Crystal, Space group, System, Functional, Result, measured
InS, "R-3m, no. 166", biaxially strained by -3% in the (0001) plane, B1WC, calculated lowest direct bandgap 2.187 eV, "unstrained InS (β, orthorhombic): smallest direct gap = 2.58 eV"
TaWCo6, "P4/mmm, no. 123", -, PBEsol, resistivity ρ at 300 K 13.4 uOhm cm, -
Cd2MgSTe2, "I-4m2, no. 119", -, PBEsol, average electron effective mass 0.12 m_e, -
Sc4As3S, "Cmmm, no. 65", -, WC, average DOS within approximately ±0.4 eV of the Fermi level 0.272 states/eV per atom, -
NaSr2AcTe2Se2, "P2/m, no. 10", +3% axial strain in the [010] direction, LAK, atomic volume 35.4 A^3/atom, -
Li5AgIn2Al4Se12, "I-4, no. 82", -, HSE06, enthalpy of formation -1.08 eV/atom, -
MnAu5, "P-62m, no. 189", shear strain of +4.5% between the [0001] and [1-100] directions, MS-PBEl, average DOS within approximately ±0.2 eV of the Fermi level 0.348 states/eV per atom; spin polarization P close to the Fermi level -18.13 %; max. atomic spin moment ms 4.252 Bohr magnetons, -
SrO, "Pm-3m, no. 221", -, PET-OMAD-S (machine-learned potential), atomic volume 14.6 A^3/atom, SrO (Fm-3m): volume = 14.99 Å³/atom (diffraction)
Ti3HfC2N2, "Cmmm, no. 65", -, MACE-MPA-0 (machine-learned potential), isotropic shear modulus μ (Hill approximation) 201.3 GPa; Hill Young's modulus EH 487.8 GPa; VRH Poisson's ratio 0.212; longitudinal sound velocity vl (polycrystalline) 8.604 km s⁻¹; transverse sound velocity vt of the polycrystalline aggregate 5.203 km s⁻¹; θD from the mean sound velocity 783.3 K, -
TaZrCN, "Pmm2, no. 25", lattice parameters set to HfZrCN values, r²SCAN+D3(BJ)-ATM+SOC, average DOS within approximately ±0.2 eV of the Fermi level 0.222 states/eV per atom, -
Hg2Ge2Sb3As, "C2, no. 5", -, N12, calculated band gap 0.00 eV, -
SrMoIr, "P4/nmm, no. 129", -, HSE06, enthalpy of formation -0.03 eV/atom, -
VTiSiC3, P3m1, -, PBEsol, average DOS within approximately ±0.2 eV of the Fermi level 0.430 states/eV per atom, -
VMo4, "R-3m, no. 166", -, PBEsol, compression modulus 266 GPa, -
CoSnCl5F, "P1, no. 1", pressure: 0.5 GPa, r²SCAN+rVV10, magnetic moment per atom 0.38 μ_B/atom, -
BeCdSeTe, Pmm2, -, PBEsol, highest Γ-point phonon frequency of the simulation cell 463.2 1/cm; alloy formation enthalpy from the P-4m2 parent compounds Be2SeTe and Cd2SeTe 60.01 meV atom⁻¹, -
Rb2CaMgSb2, "P-4m2, no. 115", -, AM05+SOC, enthalpy of formation -0.65 eV/atom, -
K2Tl3InBr6, "C2, no. 5", biaxially strained by +1.5% in the (001) plane, B3PW91, calculated band gap 3.68 eV, -
A15 Ta3Au, "Pm-3n, no. 223", -, TM, average DOS within approximately ±0.2 eV of the Fermi level 1.435 states/eV per atom, -
Mo2IrNi, "Pmmm, no. 47", -, r²SCAN, lattice parameter a 2.707 Å; unit-cell parameter b 3.875 Å; c 5.303 Å; ρ 13.22 g cm⁻³; mean nearest-neighbour distance 2.616 Å; average bond length from Mo to its 12 closest atoms 2.700 Å, -
ordered Hf0.5Ti0.5Fe5, "C2/m, no. 12", -, PET-OMat-S (machine-learned potential), isotropic shear modulus μ (Hill approximation) 64.56 GPa; Hill Young's modulus EH 170.9 GPa; highest Γ-point phonon frequency of the simulation cell 293.6 1/cm; alloy formation enthalpy from the Cmmm parent compounds TiFe5 and HfFe5 6.099 meV atom⁻¹; VRH Poisson's ratio 0.324; longitudinal sound velocity vl (polycrystalline) 5.316 km s⁻¹, -
hR24-WB3, R-3m, -, HSE06, average DOS within approximately ±0.2 eV of the Fermi level 0.077 states/eV per atom; isotropic shear modulus μ (Hill approximation) 262.9 GPa; Hill Young's modulus EH 614.4 GPa; elastic stiffness coefficient c11 687.1 GPa; elastic stiffness coefficient c12 103.6 GPa; elastic stiffness coefficient c13 177.9 GPa, -
MgGeP2, "I-42d, no. 122", -, r²SCAN, lowest ω_opt(Γ) (< 0 if imaginary) 114.8 1/cm; one-third of the trace of the high-frequency dielectric tensor 8.383; directionally averaged long-wavelength refractive index 2.895, -
OsPd5, Cmmm, -, r²SCAN, average DOS within approximately ±0.2 eV of the Fermi level 1.129 states/eV per atom, -